First-principles data

ordered W0.5Mo0.5Ru3 [P-6m2] (ε_biax = -3% in the (11-20) plane) was studied in MACE-MPA-0 (machine-learned potential), where its average volume per atom equals 14.0 Å3/atom.
Within optB88-vdW, ordered W0.5Mo0.5Te2 [P-3m1] is found to have an average volume per atom of 27.2 Å3/atom.
Al2 In1 N4 Sc1 [P3m1] (ε_biax = -2% in the (10-10) plane) was studied in PBEsol, where its average volume per atom equals 12.3 Å3/atom.
As measured, unstrained ZnGeN2 (Pna21) has a volume of 11.40 Å³/atom (diffraction). Within LDA, ZnGeN2 [P3m1] (+1.6% uniaxial strain along [11-20]) is found to have an average volume per atom of 11.4 Å3/atom.
Within GFN1-xTB (tight binding), B8N7P [Pm] (+1.6% uniaxial strain along [010]) is found to have an average volume per atom of 6.7 Å3/atom.
Co1 Mn1 O12 V4 [C2] was studied in PBE+U, where its average volume per atom equals 14.5 Å3/atom.
C2 Cr3 N1 [P-62m] (ε_biax = -1.6% in the (0001) plane) was studied in PBE (remark: doubtful), where its average volume per atom equals 8.0 Å3/atom.
ordered Ge0.125Si0.875 [P-4m2] was studied in PBEsol, where its average volume per atom equals 20.7 Å3/atom.
GeAs2S2Te2 [I-4m2] was studied in MACE-MPA-0 (machine-learned potential), where its average volume per atom equals 23.8 Å3/atom.
ordered Zr0.5Ti0.5O2 [R-3m] was studied in LDA, where its average volume per atom equals 9.8 Å3/atom.
In experiments on Ir (Fm-3m), the volume is 14.15 Å³/atom (diffraction). Within PBEsol, Ir [Im-3m] is found to have an average volume per atom of 14.6 Å3/atom.
Na1 Nd1 O6 Zr2 [Fm-3m] (at 20 gigapascals) was studied in LAK, where its average volume per atom equals 12.9 Å3/atom.